Computed values

r2SCAN+D4 predicts that rhombohedral CdS (cadmium sulfide) (space group R3m, #160) has a V/N of 25.1 Å³ per atom. Experiment gives CdS (F-43m) a volume of 24.81 Å³/atom (diffraction).
optPBE-vdW gives Rb4OBr2 (space group I4/mmm) a V/N of 37.2 Å³ per atom. When it is measured, the volume is 36.52 Å³/atom (diffraction).
PBEsol predicts that Mn4S3Te (space group Cm) (remark: not the ground state) has a V/N of 22.9 Å³ per atom.
PET-OMAD-S (machine-learned potential) predicts that rhombohedral CdN2Si (space group R-3m, #166) has a V/N of 15.4 Å³ per atom.
Stillinger-Weber (force field) predicts that rhombohedral ordered CdS0.2Se0.2Te0.6 (space group R3m, #160) has a V/N of 30.7 Å³ per atom.
PET-OMAD-S (machine-learned potential) gives chalcopyrite-type zinc silicon phosphide (+1% biaxial strain in the (100) plane) a V/N of 18.9 Å³ per atom.
PET-OMAD-S (machine-learned potential) predicts that marshite (copper(I) iodide) (at 2 GPa) has a V/N of 25.5 Å³ per atom. When CuI (F-43m) at ambient pressure is measured, the volume is 27.74 Å³/atom (diffraction).
HSE06+D3(BJ) gives triclinic ordered SiSbTe0.5Se2.5 (space group P1, #1) (at 3 GPa) a V/N of 23.9 Å³ per atom.
BEEF-vdW predicts that trigonal ordered Ga0.5Al0.5N (space group P3m1, #156) (+2.4% biaxial strain in the (10-10) plane) has a V/N of 11.7 Å³ per atom.
HISS predicts that Ni3In (space group P63/mmc) (-1.6% uniaxial strain along [1-100]) (remark: doubtful: the cell isn't fully relaxed) has a V/N of 14.5 Å³ per atom.
r2SCAN+SOC gives TiIrRhGa (space group I-4m2) a V/N of 14.2 Å³ per atom.
PET-OMAD-S (machine-learned potential) gives rhombohedral IrKS2 (space group R3m, #160) a V/N of 19.7 Å³ per atom.
TM predicts that InTe (space group Fm-3m) (-1.2% biaxial strain in the (111) plane) has a V/N of 28.8 Å³ per atom. In experiments on unstrained InTe (Fm-3m), the volume is 29.22 Å³/atom (diffraction).
HSE06 gives tetragonal Cr5W3 (space group P4/mmm, #123) a V/N of 13.0 Å³ per atom.
MACE-MPA-0 (machine-learned potential) gives tetragonal Al4Ni5Sc (space group P4/mmm, #123) a V/N of 12.8 Å³ per atom.
PBEsol gives monoclinic ordered Ge0.5Si1.5C3 (space group Cm, #8) (at 10 GPa) a V/N of 9.3 Å³ per atom.
PBEsol gives wurtzite beryllium telluride (-1.2% biaxial strain in the (0001) plane) a V/N of 21.6 Å³ per atom.
PBEsol+D3(BJ) predicts that rhombohedral Al6GaSb7 (space group R3m, #160) has a V/N of 28.4 Å³ per atom.
PET-MAD-S 1.6 (machine-learned potential) gives rhombohedral Cs2K2P2Zn (space group R-3m, #166) (+0.75% biaxial strain in the (11-20) plane) a V/N of 38.8 Å³ per atom.
BEEF-vdW gives monoclinic AgAuTa10 (space group C2/m, #12) a V/N of 18.2 Å³ per atom.
LDA predicts that NaBeSb (space group P63/mmc) has a V/N of 21.8 Å³ per atom. Experiment gives it a volume of 23.10 Å³/atom (diffraction).
PBEsol predicts that tetragonal Ag2MgSe4Sn (space group I-42m, #121) (+1% biaxial strain in the (100) plane) has a V/N of 26.9 Å³ per atom.
PBEsol predicts that tetragonal AsCuMn (space group P4/nmm, #129) (-2% biaxial strain in the (001) plane) (remark: not the ground state) has a V/N of 13.0 Å³ per atom.
r2SCAN+D3(BJ) gives monoclinic PtSe3TaTe (space group Cm, #8) a V/N of 23.5 Å³ per atom.